Calculated properties

formula & space group & case & experimental value & method & remark & volume per atom [A^3/atom] \\
\hline
Cd5 Hg2 S6 Se1 & #44 & - & - & HSE06 & - & 26.1 \\
Au1 Pd2 Zr1 & #139 & at 5 GPa & - & OFR2 & - & 16.0 \\
K3 Na2 P2 Rb1 & #156 & - & - & r²SCAN+SOC & - & 31.2 \\
Hg3 Mg3 Se7 Zn1 & #146 & - & - & PET-OMat-S (machine-learned potential) & - & 28.0 \\
N1 Zr2 & #58 & - & - & HISS & - & 15.9 \\
F6 Hg1 Li1 Na1 & #149 & - & - & r2SCAN & - & 13.2 \\
C1 Ca1 La2 Sn1 & #123 & - & - & r2SCAN & - & 27.4 \\
O6 Sr1 Ta2 & #162 & - & O6 Sr1 Ta2 (Pnma): volume 13.12 Å³/atom (diffraction) & LDA & - & 13.7 \\
Se6 Sn2 Ti1 & #12 & - & - & r²SCAN+D3(BJ) & - & 25.4 \\
wurtzite CdSe & P63mc & - & volume 28.05 Å³/atom (diffraction) & PBEsol+D3(BJ) & - & 27.4 \\
As1 Ca1 Ni2 Si1 & #107 & - & - & r²SCAN+rVV10 & - & 15.5 \\
Y2Si2CN6 & Immm & - & - & r2SCAN & - & 16.1 \\
Ca4 F4 S1 Te1 & #12 & - & - & SevenNet-0 (machine-learned potential) & - & 19.7 \\
YRh2NiB & P4/mmm & - & - & r2SCAN & - & 13.9 \\
AlAsO4 & Cmcm & - & AlAsO4 (P3121): volume 13.68 Å³/atom (diffraction) & PBEsol & - & 10.6 \\
Hf1 Mg1 Pd2 & #225 & +3% biaxial strain in the (111) plane & - & HSE12+SOC & - & 17.6 \\
beta1-Cu3Al & - & -1% biaxial strain in the (111) plane & - & PET-OMat-S (machine-learned potential) & - & 12.2 \\
Cd1 F6 Pt1 & #148 & - & volume 13.82 Å³/atom (diffraction) & r²SCAN+rVV10 & - & 13.3 \\
TaPt & Pmma & +2% uniaxial strain along [001] & - & HSE06 & - & 16.3 \\
Au4 P1 Si1 & #166 & - & - & HSE06 & - & 18.2 \\
Ag8 Co1 Cu1 & #65 & - & - & PBEsol & not the ground state & 15.5 \\
Hg3 Mg1 Te5 Zn1 & #160 & at 3 GPa & - & r²SCAN+D3(BJ)-ATM & - & 31.3 \\
rutile SnO2 & - & -2.4% biaxial strain in the (100) plane & unstrained SnO2 (P42/mnm): volume 11.91 Å³/atom (diffraction) & PBEsol & - & 12.0 \\
hcp Au & #194 & started as hcp & volume 17.77 Å³/atom (diffraction) & GAM & - & 18.9 \\